First-principles data

According to r2SCAN, Mg2TiF6 in P42/mnm, tetragonal has a volume of 11.6 Å3/atom. At the r²SCAN+rVV10 level, Rh3TeBr7 in P3m1, trigonal shows a volume of 25.8 Å3/atom. At the r²SCAN+U level, Cr4Ge2O9 in C2/m shows a volume of 11.7 Å3/atom. At the PBEsol level, fergusonite lanthanum niobate in C2/c, monoclinic shows a volume of 13.6 Å3/atom. Measurements on it find a volume of 13.85 Å³/atom (diffraction). According to PBE, Ho3W2B10 in P6/mmm has a volume of 10.3 Å3/atom. At the r2SCAN level, Li4EuYbO4 in P-3m1, trigonal shows a volume of 11.0 Å3/atom. According to r²SCAN+rVV10, BaIr2Se4 in P2/m, monoclinic has a volume of 25.0 Å3/atom. At the PBE level, perovskite rubidium calcium hydride shows a volume of 18.7 Å3/atom. As measured, it has a volume of 18.80 Å³/atom (diffraction). At the HSE06 level, Mn2Se2O7 in C2, monoclinic shows a volume of 14.1 Å3/atom. According to r²SCAN+rVV10, Rb2NiSb2 in Cmcm has a volume of 33.2 Å3/atom. At the r2SCAN level, Fe2Ni2SiP in P21/m, monoclinic (non-spin-polarized) shows a volume of 10.6 Å3/atom. At the r²SCAN+rVV10 level, Cd2PoTe in I-42d, tetragonal shows a volume of 36.1 Å3/atom. According to r2SCAN, NaZn2AlS4 in I-4, tetragonal has a volume of 21.1 Å3/atom. At the r2SCAN level, A15 Ta3Sn shows a volume of 18.5 Å3/atom. Measurements on it find a volume of 18.36 Å³/atom (diffraction). According to r2SCAN, Mn3CN in C2/m has a volume of 10.3 Å3/atom. At the r²SCAN+U level, Na2Mn3Cl8 in R-3m, rhombohedral shows a volume of 24.2 Å3/atom. When Na2Mn3Cl8 (R-3m) is measured, the volume is 24.19 Å³/atom (diffraction). According to r2SCAN, Bi2Mg2Ti2O9 in Pbam has a volume of 13.9 Å3/atom. According to HSE06, Cs2WO4 (cesium tungstate) in C2/m, monoclinic has a volume of 24.1 Å3/atom. According to r2SCAN, SrSiF6 (strontium hexafluorosilicate) in R-3m, rhombohedral has a volume of 11.6 Å3/atom. At the r²SCAN+rVV10 level, CsGaTi2O6 in Immm, orthorhombic shows a volume of 14.3 Å3/atom. At the r²SCAN+rVV10 level, CsK2As in Fm-3m, cubic shows a volume of 34.2 Å3/atom. At the HSE06 level, MgHfP2 in R-3m shows a volume of 18.7 Å3/atom. According to PBE, PrZn in Pm-3m has a volume of 25.7 Å3/atom. Measurements on it find a volume of 25.00 Å³/atom (diffraction). According to r²SCAN+rVV10, Ca2TeCl2 in R-3m, rhombohedral has a volume of 29.4 Å3/atom. At the PBE level, GaSe (gallium selenide) in Pnnm, orthorhombic shows a volume of 27.4 Å3/atom. When GaSe (P63/mmc) is measured, the volume is 24.24 Å³/atom (diffraction). At the r2SCAN level, CsBe4P3 in P4/mmm, tetragonal shows a volume of 17.1 Å3/atom. At the r2SCAN level, CaLuRh3Si in R3m, rhombohedral (non-spin-polarized) shows a volume of 16.8 Å3/atom. At the r2SCAN level, Mn2OCl2 in P-3m1, trigonal shows a volume of 17.6 Å3/atom. At the r2SCAN level, K3CuCoO4 in P-1, triclinic shows a volume of 18.9 Å3/atom. According to r2SCAN, LaMo4C4 in I4/m, tetragonal has a volume of 13.3 Å3/atom. According to r²SCAN+rVV10, (P4S4)(NH3)2 in P1, triclinic has a volume of 16.3 Å3/atom. At the r²SCAN+rVV10 level, AgCuI2 in P-42m, tetragonal shows a volume of 28.4 Å3/atom.